Calculated properties

[PBEsol] ordered Sn0.0625Ge0.0625Si0.875 (P-42m), neutral interstitial Sn, 32-atom simulation cell, with respect to the elemental phases: ΔEf = 3.44 eV
[PBE] Cu3N (Pm-3m), P atom occupying a N lattice site, 1 out of 8 (remark: doubtful: it includes the strain energy of another functional's geometry): substitution energy E_sub = 0.72 eV
[HSE03] TiZnO2Cl2, 2D sheet: calculated maximum gap around the Fermi energy = 3.250 eV, calculated HOMO-LUMO energy gap ΔEHL = 3.250 eV
[PBE] Mo2AlW3N6 (Cm): density of states N(E) averaged over approximately EF ± 0.4 eV = 0.322 states/eV per atom
[PBE] SnSi2Ge3 (Cm), C atom occupying a Ge lattice site (next to 2 Si and 2 Sn), +2.4% biaxial strain in the (001) plane, 1/15 doping (remark: doubtful): substitution energy E_sub = 1.85 eV
[GFN1-xTB (tight binding)] ordered In0.25Ga0.75P0.5As0.5 (Pm): incompressibility = 66 GPa
[PBE+D3(BJ)] LaRbCl4 (R-3m), (11-20)-oriented surface, 7.6 Å slab: valence band maximum below the vacuum level = 6.59 eV
[LDA] HfTi3Si4 (Pm), As substituting for Si (site 7 of 8), 12.5% As: density of states N(E) averaged over approximately EF ± 0.4 eV = 0.414 states/eV per atom
[PBEsol] YB6 (Pm-3m), neutral missing Y atom, 28-atom supercell: density of states N(E) averaged over approximately EF ± 0.4 eV = 0.061 states/eV per atom
[r2SCAN] CuAgCo (P3m1), (11-20)-oriented surface, 6.6 Å slab (remark: not the ground state): E_vac − EF = 4.23 eV
[PBE] BaCd2SbBi (P3m1), (11-20)-oriented surface, 7.4 Å slab: valence band maximum below the vacuum level = 3.66 eV
[LDA] SnGeSi4 (P3m1), (11-20)-oriented surface, H-capped slab of thickness 4.0 Å: calculated E_gap = 1.93 eV
[LDA] Ti2HfCN2 (Immm): density of states N(E) averaged over approximately EF ± 0.4 eV = 0.335 states/eV per atom
[WC] Mo4TaSc (F-43m), W atom occupying a Mo lattice site, with 25% tungsten: density of states N(E) averaged over approximately EF ± 0.4 eV = 0.536 states/eV per atom
[PET-OMAD-S (machine-learned potential)] ordered KBa1.5Ca1.5 (R3m): average volume per atom = 53.6 Å³ per atom
[PET-OMat-S (machine-learned potential)] orthorhombic PtSi, (001)-oriented surface, 8.9 Å slab: E_surf = 1.37 J/m²
[MACE-MPA-0 (machine-learned potential)] ordered Cd0.5Hg0.5Te0.5Se0.5 (Pm): average volume per atom = 33.7 Å³ per atom
[PBEsol] ordered Sn0.25Ge0.75 (R3m), In atom occupying a Sn lattice site, with 14.3% indium: density of states N(E) averaged over approximately EF ± 0.4 eV = 0.149 states/eV per atom
[PBEsol] TaSi2, (0001) film, about 9 Å thick, with As for the outermost Si: mean nearest-neighbour (NN) spacing = 2.594 Å, distance between the outermost atomic planes = 7.062 Å, shortest interatomic distance between a substituted site and the remainder of the film = 2.736 Å
[PBE+D3(BJ)] ordered W0.5Mo0.5Te2 (C2/m): formation energy = -0.17 eV atom⁻¹
[PBEsol] Mo2W3Nb2 (C2/m), (100)-oriented surface, 9.9 Å slab: calculated E_gap = 0.00 eV
[HSE06] ScGe2NbO8 (I-4): calculated E_gap = 4.47 eV
[r2SCAN] IrSi2 (Fm-3m), (111)-oriented surface, 16.4 Å slab: E_vac − EF = 5.11 eV
[r2SCAN] Ni4Pt2CoMnMo8 (I4/mmm): density of states N(E) averaged over approximately EF ± 0.4 eV = 0.673 states/eV per atom, spin polarization near the Fermi level = 9.59 %, largest single-site spin moment (m_max) = 1.558 Bohr magnetons, mixing enthalpy with respect to P4/mmm Mo4CoPtNi2 and P4/mmm Mo4MnPtNi2 = -3.756 meV/atom
[PBEsol] ZnNa2Br4 (Pnma), neutral missing Br atom (site 1 of 3), 28-atom supercell: max. displacement of host atoms = 0.203 Å
[revTPSS] rutile MgF2, (001)-oriented surface, 6.2 Å slab: electron affinity χ = 1.83 eV
[PBEsol] ordered Hf0.5Ti0.5Si (P21/m), (010)-oriented surface, 7.4 Å slab: mean nearest-neighbour (NN) spacing = 2.487 Å, geometric slab thickness excluding atomic radii = 5.729 Å, shortest interatomic distance d_min = 2.365 Å
[SevenNet-l3i5 (machine-learned potential)] LiF (Fm-3m), H atom occupying a F lattice site, 1 out of 27: substitution energy E_sub = 5.34 eV
[PBEsol] face-centered cubic Au, (111)-oriented surface, 16.5 Å slab: mean nearest-neighbour (NN) spacing = 2.901 Å, geometric slab thickness excluding atomic radii = 14.24 Å, shortest interatomic distance d_min = 2.899 Å
[r2SCAN] PtPd3S4 (Fmmm): incompressibility = 118 GPa
[WC] MgZnO2 (R3m), (11-20) surface, 8.2 Å film: calculated direct band gap = 1.966 eV [expt.: MgZnO2 (alloy, P63mc): band gap 4.5 eV (film)]
[LDA] WSiC2 (P63mc), Bi substituting for Si, 5.56% Bi: density of states N(E) averaged over approximately EF ± 0.4 eV = 0.383 states/eV per atom